DFT results

compound & symmetry & system & theory & remark & result & expt. \\
\hline
Ge2STe & Pmc2_1, #26 & - & rVV10 & - & cell parameter a 4.001 Å; b 4.628 Å; c 11.45 Å; mass per unit volume 4.779 g cm⁻³; average nearest-neighbor distance 2.553 Å; mean separation ⟨d⟩ between tellurium and its 3 closest neighbors 2.813 Å & - \\
TaNbCTe & Imm2, #44 & - & DFT (PBE) & - & cell parameter a 3.198 Å; b 3.322 Å; c 12.49 Å; mass per unit volume 10.35 g cm⁻³; average nearest-neighbor distance 2.446 Å; mean separation ⟨d⟩ between tellurium and its 6 closest neighbors 2.835 Å & - \\
GeBrI & - & sheet, two layers, turned 180°, I over Ge & rev-vdW-DF2 & - & cell parameter a 4.130 Å; average nearest-neighbor distance 2.899 Å; vertical distance between the top and bottom atoms 10.01 Å; interlayer separation d (center to center) 6.632 Å & - \\
LiCdB2 & P-3m1 & 2 + 2 superlattice & DFT (PBEsol) & doubtful & cell parameter a 4.153 Å; mean separation ⟨d⟩ between lithium and its 3 closest neighbors 2.400 Å & - \\
ZrVSiGe & Pmm2 & - & DFT (PBEsol) & - & cell parameter a 3.488 Å; b 3.928 Å; c 4.654 Å; mass per unit volume 6.324 g cm⁻³; average nearest-neighbor distance 2.640 Å; mean separation ⟨d⟩ between zirconium and its 10 closest neighbors 2.812 Å & - \\
chalcopyrite silver indium diselenide & - & - & r2SCAN meta-GGA & - & cell parameter a 6.151 Å; c 11.87 Å; mass per unit volume 5.627 g cm⁻³; average nearest-neighbor distance 2.621 Å; mean separation ⟨d⟩ between indium and its 4 closest neighbors 2.609 Å & a = 6.1, c = 11.7 Å (chalcopyrite, x-ray diffraction), density = 5.81 g/cm³ (chalcopyrite, X-ray) \\
ScInN2 & I4_1/amd, #141 & - & DFT (PBEsol) & - & cell parameter a 4.584 Å; c 9.079 Å; mass per unit volume 6.538 g cm⁻³; average nearest-neighbor distance 2.231 Å; mean separation ⟨d⟩ between indium and its 6 closest neighbors 2.305 Å & - \\
molybdenum ditelluride & - & 2D slab, double layer, 180° relative rotation, Te facing a hollow of the other layer & rev-vdW-DF2 & - & cell parameter a 3.535 Å; average nearest-neighbor distance 2.730 Å; vertical distance between the top and bottom atoms 10.84 Å; interlayer separation d (center to center) 7.215 Å & - \\
GeBiSbTe4 & - & 2D slab & rev-vdW-DF2 & - & cell parameter a 4.271 Å; average nearest-neighbor distance 3.000 Å; vertical distance between the top and bottom atoms 11.24 Å & - \\
Si2TeS3 & C2, #5 & - & DFT (PBE) & - & cell parameter a 10.45 Å; b 5.749 Å; c 6.147 Å; mass per unit volume 2.923 g cm⁻³; average nearest-neighbor distance 2.221 Å; ∠(a, c) of the conventional cell 120.5 degrees & - \\
gallium(II) telluride & - & 2D slab, two monolayers in the same orientation, tellurium above tellurium & PBE+D3(BJ) & - & cell parameter a 4.073 Å; average nearest-neighbor distance 2.561 Å; vertical distance between the top and bottom atoms 14.11 Å; interlayer separation d (center to center) 9.097 Å & - \\
carbon & - & 2D slab, bilayer, parallel stacking, C above a hollow site & rev-vdW-DF2 & - & cell parameter a 2.468 Å; average nearest-neighbor distance 1.425 Å; vertical distance between the top and bottom atoms 3.364 Å; interlayer separation d (center to center) 3.363 Å & - \\
FeCoPdNi & Pmmm, #47 & - & DFT (PBEsol) & - & cell parameter a 3.559 Å; b 3.582 Å; c 3.693 Å; mass per unit volume 9.872 g cm⁻³; average nearest-neighbor distance 2.525 Å; mean separation ⟨d⟩ between palladium and its 12 closest neighbors 2.554 Å & - \\
Zr2CoP & P2_1/m, #11 & - & DFT (PBE) & - & cell parameter a 5.264 Å; b 3.644 Å; c 7.426 Å; mass per unit volume 6.772 g cm⁻³; average nearest-neighbor distance 2.488 Å; ∠(a, c) of the conventional cell 110.3 degrees & - \\
SnSeTe & - & 2D slab, bilayer, 180° twist, Te on top of Se & PBE+D3(BJ) & - & cell parameter a 3.924 Å; average nearest-neighbor distance 2.819 Å; vertical distance between the top and bottom atoms 10.61 Å; interlayer separation d (center to center) 7.168 Å & - \\
platinum(IV) oxide & - & 2D slab, 180°-twisted bilayer, O-on-O stacking & PBE+D3(BJ) & - & cell parameter a 3.139 Å; average nearest-neighbor distance 2.046 Å; vertical distance between the top and bottom atoms 6.753 Å; interlayer separation d (center to center) 4.852 Å & - \\
GeSSe & - & 2D slab & PBE+D3(BJ) & - & cell parameter a 3.507 Å; average nearest-neighbor distance 2.479 Å; vertical distance between the top and bottom atoms 2.909 Å & - \\
TaNbN2 & P-3m1, #164 & - & DFT (PBEsol) & - & cell parameter a 2.950 Å; c 11.07 Å; mass per unit volume 12.02 g cm⁻³; average nearest-neighbor distance 2.189 Å; mean separation ⟨d⟩ between nitrogen and its 6 closest neighbors 2.194 Å & - \\
InGaSSe & - & 2D slab, bilayer, 180° twist, Se on top of Ga & PBE+D3(BJ) & - & cell parameter a 3.800 Å; average nearest-neighbor distance 2.513 Å; vertical distance between the top and bottom atoms 13.16 Å; interlayer separation d (center to center) 8.112 Å & - \\
rock-salt calcium telluride & Fm-3m, #225 & - & DFT (PBEsol) & - & cell parameter a 6.297 Å; mass per unit volume 4.460 g cm⁻³; average nearest-neighbor distance 3.149 Å; mean separation ⟨d⟩ between tellurium and its 6 closest neighbors 3.149 Å & a = 6.34 Å (rock-salt, 298 K), density = 4.33 g/cm³ (B1) \\
PtPdSe4 & P2/m & - & DFT (PBEsol) & - & cell parameter a 4.778 Å; b 3.758 Å; c 6.518 Å; mass per unit volume 8.759 g cm⁻³; average nearest-neighbor distance 2.506 Å; ∠(a, c) of the conventional cell 90.25 degrees & - \\
titanium diselenide & - & 2D slab & r2SCAN+D3(BJ) & - & cell parameter a 3.539 Å; average nearest-neighbor distance 2.550 Å; vertical distance between the top and bottom atoms 3.053 Å & - \\
lead(II) chloride & - & 2D slab & rev-vdW-DF2 & - & cell parameter a 4.304 Å; average nearest-neighbor distance 2.920 Å; vertical distance between the top and bottom atoms 3.067 Å & - \\
Ti2WMoSi4 & Pmm2 & - & DFT (PBEsol) & - & cell parameter a 3.044 Å; b 8.010 Å; c 4.700 Å; mass per unit volume 7.068 g cm⁻³; average nearest-neighbor distance 2.599 Å; mean separation ⟨d⟩ between titanium and its 12 closest neighbors 2.747 Å & - \\